At the r2SCAN+rVV10 level, SiTeH2 (Cm, No. 8) (remark: doubtful: it relaxed to a cell whose proportions differ from the given one's by over 8%) shows a theoretical lowest direct band-gap energy E_dir of 2.164 eV.
At the vdW-DF2 level, TaAsO5 (P4/nmm, No. 129) shows a theoretical lowest direct band-gap energy E_dir of 3.923 eV.
At the r²SCAN level, LuSc2Ga2N5 (R-3m) shows a theoretical lowest direct band-gap energy E_dir of 1.921 eV.
According to DD-r2SCANH, ordered CdI0.5Cl1.5 (Cm, No. 8) has a theoretical lowest direct band-gap energy E_dir of 4.571 eV.
At the M08-HX level, 2H-molybdenum(IV) telluride (P63/mmc, No. 194) (+0.5% uniaxial strain along [11-20]) shows a theoretical lowest direct band-gap energy E_dir of 3.336 eV. Measurements on MoTe2 (P63/mmc) find a smallest direct gap of 1.06 eV (roughly, as the A exciton's energy, at an unstated temperature, by spectroscopic ellipsometry, on exfoliated multilayer flakes).
At the GW (G0W0 from r2SCAN) level, Sc2Si4O11 (P-1, No. 2) (on the lattice of Al2Si4O11) shows a theoretical lowest direct band-gap energy E_dir of 7.361 eV.
At the r²SCAN level, SrPdF6 (R-3m, No. 166) shows a theoretical lowest direct band-gap energy E_dir of 2.562 eV.
According to revTPSS, Al5As2Sb3 (I-4m2) has a theoretical lowest direct band-gap energy E_dir of 1.104 eV.
According to HSE06, CdZnGeSe4 (I-4) has a theoretical lowest direct band-gap energy E_dir of 1.838 eV.
According to HSE06, yttrium orthotantalate (I-4m2, No. 119) has a theoretical lowest direct band-gap energy E_dir of 4.614 eV. Experimentally, YTaO4 (C2/c) has a band gap of 5.0 eV (transmittance).
According to r²SCAN, Pb2SnCdSe4 (Pm) has a theoretical lowest direct band-gap energy E_dir of 1.698 eV.
According to vdW-DF-C09, Sr2InO3Cl (P4/nmm, No. 129) (on the lattice of Ba2InO3Cl) has a theoretical lowest direct band-gap energy E_dir of 2.352 eV.
According to HISS, Mg3Zn4O7 (R3m, No. 160) (+3% biaxial strain in the (0001) plane) has a theoretical lowest direct band-gap energy E_dir of 3.806 eV.
At the HSE06 level, ordered Sc0.5In0.25Ga0.25N (P4mm, No. 99) shows a theoretical lowest direct band-gap energy E_dir of 1.606 eV.
At the N12-SX level, BeZn4S3Te2 (R3m) (+2% biaxial strain in the (10-10) plane) shows a theoretical lowest direct band-gap energy E_dir of 1.229 eV.
At the TM level, ordered In0.75Ga0.25P0.75As0.25 (Pm, No. 6) (-2.25% biaxial strain in the (001) plane) (remark: doubtful: the cell isn't fully relaxed) shows a theoretical lowest direct band-gap energy E_dir of 0.684 eV.
At the HSE06 level, KSrHgAs (F-43m, No. 216) shows a theoretical lowest direct band-gap energy E_dir of 1.282 eV.
According to PBEsol0+SOC, ordered Mg0.2Cd0.8O (I-4, No. 82) (-2.25% uniaxial strain along [001], other dimensions held) has a theoretical lowest direct band-gap energy E_dir of 2.256 eV, a strain-induced change in total energy of 3.147 meV atom⁻¹ and a uniaxial stress σ (positive in tension) of -3.061 GPa.
At the r2SCAN0 level, zinc-blende indium monophosphide (F-43m, No. 216) (+2% biaxial strain in the (110) plane, other dimensions held) shows a theoretical lowest direct band-gap energy E_dir of 2.106 eV, a strain-induced change in total energy of 10.41 meV atom⁻¹ and an avg. in-plane stress (+ = tension) of 3.308 GPa. Experiment gives unstrained InP (F-43m) a band gap of 1.35 eV (300 K).
According to evGW0@r2SCAN, LiSn2Br5 (P-1) (on the lattice of LiSn2Cl5) has a theoretical lowest direct band-gap energy E_dir of 3.224 eV.
According to B1WC, BaAl2ZrO6 (P-3m1, No. 164) has a theoretical lowest direct band-gap energy E_dir of 3.866 eV.
At the HISS level, Fr3CsPt2H4 (Amm2, No. 38) (-1.5% biaxial strain in the (100) plane) shows a theoretical lowest direct band-gap energy E_dir of 2.311 eV, a strain-induced change in total energy of 1.403 meV atom⁻¹ and an avg. in-plane stress (+ = tension) of -0.574 GPa.
According to HSE06, ordered InP0.4As0.6 (Cm, No. 8) (at 6 GPa) has a theoretical lowest direct band-gap energy E_dir of 1.238 eV. Measurements on InP0.4As0.6 (alloy, F-43m) find a band gap of 0.79 eV (film, 77 K, photoluminescence).
At the r²SCAN level, TiSn2O6 (P-31m, No. 162) shows a theoretical lowest direct band-gap energy E_dir of 2.989 eV.